HSE06 hybrid DFT run on powellite (calcium molybdate) finished: calculated minimum direct band gap = 5.066 eV; vs experiment: band gap 4.76 eV (single crystal, optical absorption edge)
r2SCAN meta-GGA run on rhombohedral KRhTe₂(112̄0) surface (R3m), 10.2 Å film (remark: doubtful: the gap is so narrow that the bands may be crossed or inverted) finished: calculated minimum direct band gap = 0.294 eV
r²SCAN+rVV10 run on monoclinic Ca₂PbSnO₆(010) surface (P2₁/c), 5.8 Å film finished: calculated minimum direct band gap = 1.690 eV
HISS run on rhombohedral Y₂NiZnO₆ (R3̄) finished: calculated minimum direct band gap = 3.654 eV, harmonic mean of the directional hole effective masses = 1.210 mₑ
HISS run on monoclinic Na₂ThAg₂Se₄(001) surface (C2/m), 20.8 Å film finished: calculated minimum direct band gap = 2.365 eV
HISS+SOC run on rhombohedral NaAgF₂ (R3̄m) finished: calculated minimum direct band gap = 5.940 eV
HSE06 hybrid DFT run on tetragonal AgBiF₄ (P4/mmm) finished: calculated minimum direct band gap = 4.045 eV
HISS run on tetragonal Cd₄AsSe₂I (I4̄2m) finished: calculated minimum direct band gap = 1.542 eV
r2SCAN meta-GGA run on rhombohedral BaBiO3 (R-3) finished: calculated minimum direct band gap = 1.322 eV
HSE06 hybrid DFT run on rhombohedral LaTlSSe (R3m) finished: calculated minimum direct band gap = 3.010 eV, harmonic mean of the directional hole effective masses = 0.360 mₑ
HSE06+D3 run on monoclinic AsSe₂ (C2/m), sheet, 2 layers finished: calculated minimum direct band gap = 1.829 eV
r²SCAN-L run on cubic strontium hexafluorogermanate (Fm3̄m) finished: calculated minimum direct band gap = 6.671 eV
HSEsol run on BiAlO₃, (100) film, about 8 Å thick (on the ordered crystal's own axes), with La for the outermost Bi finished: calculated minimum direct band gap = 3.912 eV
HSE03 run on RbBaHgBi (F-43m), (110) surface, 11.9 Å film finished: calculated minimum direct band gap = 1.119 eV
HISS+SOC run on monoclinic CsClF₂(010) surface (C2/m), 12.1 Å film finished: calculated minimum direct band gap = 6.274 eV
r2SCAN meta-GGA run on ZrSnO4 (I-4m2), (100) surface, 5.9 Å film finished: calculated minimum direct band gap = 3.027 eV